[B1WC] In₂GaAl₂Sb₅ [No. 160], pressure: 1 GPa: calculated minimum direct band gap = 0.683 eV
[evGW@r²SCAN] FePS [P21/c]: calculated minimum direct band gap = 1.056 eV
[MVS] wolframite-type ScNbO4 [P2/c]: calculated minimum direct band gap = 4.172 eV [expt.: band gap 4.8 eV (monoclinic wolframite-type, powder, UV-vis diffuse reflectance)]
[HSE06] Ga₂InAsSb₂ [No. 44], +3% [001] uniaxial strain: calculated minimum direct band gap = 0.154 eV
[M08-HX] YAl₂ScO₆ [No. 1]: calculated minimum direct band gap = 8.378 eV
[HSE06] Ba3In2As3P [C2], at 3 GPa: calculated minimum direct band gap = 1.553 eV
[HISS] BaMgC2O6 [R-3]: calculated minimum direct band gap = 7.246 eV
[r²SCAN] GaAl₃N₄ [No. 12], -1% (001) biaxial strain: calculated minimum direct band gap = 4.518 eV [expt.: Al0.75Ga0.25N (alloy, wurtzite, P63mc): band gap 5.25 eV (film, 300 K, deep-UV photoluminescence)]
[evGW0@r²SCAN] Ti₂PtNiGe₂ [No. 160]: calculated minimum direct band gap = 1.615 eV
[LAK] HfSnO₄ [No. 113]: calculated minimum direct band gap = 3.579 eV
[HLE17] Na₂YSbTe₄ [No. 10]: calculated minimum direct band gap = 1.531 eV
[HSE06] BaBe₂P₂ [No. 164]: calculated minimum direct band gap = 1.068 eV
[HSE06] GaAlN2 [Cm]: calculated minimum direct band gap = 4.290 eV
[r²SCAN-L] Al₂Ga₂SbAs₃ [No. 25], +1.5% (001) biaxial strain: calculated minimum direct band gap = 0.819 eV
[HSE06] GaAl₂P₃ [No. 119], +1.2% [001] uniaxial strain: calculated minimum direct band gap = 2.667 eV
[HSE06] In₄GeSb₂S [No. 121]: calculated minimum direct band gap = 0.250 eV